Computed values

Compound; Space group; Case; Functional; Remark; Calculated band gap [eV]; experiment
Rb2ScAgBr6; I4/mmm; -; DFT (LDA); -; 2.64; -
CdAl2Se2Te2; C2; -; DFT-PBEsol; -; 1.52; -
Pb3ZrSn2O9; P4mm; -; DFT-HSE06; -; 3.30; -
wurtzite SiC; -; uniaxially strained by -1.5% along [11-20]; PBE0@PBE; -; 3.68; unstrained SiC (2H, P63mc): band gap = 3.2 eV
HfZrSe4; P-4m2; -; GW (G₀W₀@LDA); -; 0.50; -
Ta2O5; Cmmm; shear strain of +3% between the [010] and [100] directions; DFT-PBE; -; 2.21; unstrained Ta2O5 (phase not stated): band gap = 4.2 eV (300 K)
ordered Sn1.5Ge0.5SiN4; Pm; -; HSE06@PBE; -; 2.48; -
tetragonal BaC2; -; -; GW (G₀W₀@PBE); -; 3.45; -
HfZrTiN3; P3m1; (0001) in-plane biaxial strain of +2.25%; DFT-PBE; -; 0.00; -
SnGa2O4; Ama2; -; PBE0@PBE; -; 4.79; -
marcasite-type FeSe2; -; -; DFT-r2SCAN; -; 0.76; band gap = 0.9 eV
wurtzite ZnO; P63mc; -1% uniaxial strain along [1-100]; r2SCAN+D3(BJ)-ATM; -; 1.23; unstrained ZnO (wurtzite, P63mc): band gap = 3.35 eV (300 K, direct)
WVTe4; -; sheet; r2SCAN+rVV10; -; 0.00; -
NaBrF; I4/mmm; -; DFT (LDA); -; 0.54; -
Ba2TiSnO6; P4mm; -; PBE0; -; 4.83; -
W2Co3Ag; R-3m; lattice fixed to that of Ti2Co3Ag; optB88-vdW; -; 0.00; -
h-BN; P63/mmc; at 3 GPa; rev-vdW-DF2; -; 3.15; BN (h-BN, P63/mmc) at ambient pressure: band gap = 5.9 eV (approximate)
TiNb2CN2; P3m1; -; LDA+SOC; -; 0.00; -
KPrH2; P-3m1; -; DFT-PBEsol; -; 0.00; -
α-LiAlO2; -; (0001) in-plane biaxial strain of +2%; HSE06@PBE; -; 7.42; -
HfSSe; -; atomically thin sheet, -0.8% uniaxial strain along the shortest lattice vector; DFT-HSE06; -; 1.30; -
CsF; -; atomically thin sheet; vdW-DF-cx; doubtful; 5.47; -
ScZnAlC2; P-4m2; at 12 GPa; DFT-PBE; -; 0.48; -
C; -; atomically thin sheet, biaxially strained in plane by +4.8%; DFT-HSE06; -; 0.00; -
InAlN2; P3m1; -1.5% uniaxial strain along [0001]; GW (G₀W₀@PBE); -; 1.52; Al0.5In0.5N (alloy, wurtzite, P63mc): optical gap = 2.56 eV (film, sputtered on sapphire, degenerate n-type 10^20-10^21 cm-3, Burstein-Moss shifted)
LiCaAlF6 (LiCAF); -; -; PBE0@PBE; -; 10.66; band gap = 12.65 eV (Li2ZrF6 type)
NbSTe; P-6m2; shear strain of +1.2% between the [1-100] and [0001] directions; PBE+D3(BJ); -; 0.00; -
In4AlGa3P6As2; Pm; -0.8% biaxial strain in the (001) plane; DFT-PBEsol; -; 0.21; -
LiI; Fm-3m; pressurized to 4 GPa; B3LYP; -; 5.90; LiI (Fm-3m) at ambient pressure: band gap = 6.4 eV
Cd2Zn3S3Se2; R3m; -; B3LYP; -; 2.16; -
AgCuS; P4/nmm; pressurized to 12 GPa; LAK; -; 0.00; AgCuS (room-temperature orthorhombic (beta), Cmc21) at ambient pressure: band gap = 0.9 eV (optical diffuse reflectance)
WZ AlAs; -; (0001) in-plane biaxial strain of -3%; rev-vdW-DF2; -; 1.45; unstrained AlAs (F-43m): band gap = 2.16 eV (approximate)